When unstrained Ba2LaO6Ru (P-1) is measured, the ordered moment is 1.96 μB (powder, for Ru, neutron diffraction). When Ba2LaO6Ru (space group R-3) (-1.5% equibiaxial strain in (0001)) is calculated with DFT (LDA) (remark: not the ground state), the largest spin moment on one atom is 1.838 μB. When Ba2MnO6Sn (space group Fm-3m) is calculated with HISS (remark: not the ground state), the largest spin moment on one atom is 2.792 μB. We ran r²SCAN+SOC on CuTi3 (space group Fm-3m) and found that its largest spin moment on one atom is 1.432 μB and its largest orbital moment on one atom, in size is 0.014 μB. We ran r²SCAN0 on orthorhombic CuGeO3 (space group Pmma) (remark: not the ground state) and found that its largest spin moment on one atom is 0.783 μB. We ran DFT-PBEsol on O6RuSrTe (space group P312) (P = 10 GPa) and found that its largest spin moment on one atom is 1.206 μB. We ran HISS on Sr2Au2CoO2S2 (space group I4/mmm) and found that its largest spin moment on one atom is 2.654 μB. We ran DFT (r2SCAN) on Cs2F6MoNa (space group Fm-3m) and found that its largest spin moment on one atom is 1.984 μB. We ran hybrid DFT (HSE06) on CsAg2CeCl6 (space group R3) and found that its largest spin moment on one atom is 0.985 μB. When K2CrOCl5 (space group Cm) is calculated with revM11, the largest spin moment on one atom is 1.742 μB. Experimentally, MnO (Fm-3m) has an ordered moment of 5 μB (for Mn, neutron diffraction). We ran B3PW91 on manganese(II) oxide (space group Cmc21) and found that its largest spin moment on one atom is 4.354 μB. We ran TPSSh on CrF6GeIn (space group P3) (-0.75% [11-20] uniaxial strain) and found that its largest spin moment on one atom is 2.846 μB. As measured, unstrained NiWO4 (P2/c) has an ordered moment of 2.25 μB (single crystal, for Ni, single-crystal neutron diffraction). When wolframite nickel tungstate (+2% equibiaxial strain in (001)) is calculated with PBEsol0 (remark: not the ground state), the largest spin moment on one atom is 1.745 μB. We ran AM05+U on AlF5Fe (space group Immm) and found that its largest spin moment on one atom is 3.806 μB. In the lab, CuCrO2 (R-3m) shows an ordered moment of 2.8 μB (for Cr, give or take 0.2, the largest moment of an elliptical helix, at 5 K, by neutron diffraction, on a single crystal). We ran hybrid DFT (HSE06) on cuprous chromite (space group Cmcm) (uniaxial [100] strain of +3%, laterally clamped) and found that its largest spin moment on one atom is 2.860 μB.